Simulation summary

compound; space group; case; measured; method; result
copper(II) orthovanadate (Cu3V2O8); P-1, #2; substitutional Ge impurity at the vanadium site (Ge_{V}), 1 out of 4; undoped Cu3V2O8 (P-1): band gap 2.18 eV (powder, diffuse reflectance); hybrid DFT (HSE06); "theoretical maximum gap around the Fermi energy 1.893 eV; theoretical energy gap between occupied and unoccupied states 1.893 eV; largest single-site spin moment (m_max) 0.769 μ_B"
Al3B3P4As2; Cm; neutral As vacancy (4-fold site), 48-atom cell; -; DFT (r2SCAN); "total magnetization of the cell 1 μ_B; largest single-site spin moment (m_max) 0.313 μ_B"
Nb2Se3; P3m1, #156; 2D sheet, 1-layer slab; -; r²SCAN+D3(BJ); formation energy -0.9 eV/atom
Ag2ZnIn2S5(010) slab; Cm, #8; 6.0 Å thin film; -; DFT-PBEsol; surface energy γ 0.5 J m⁻²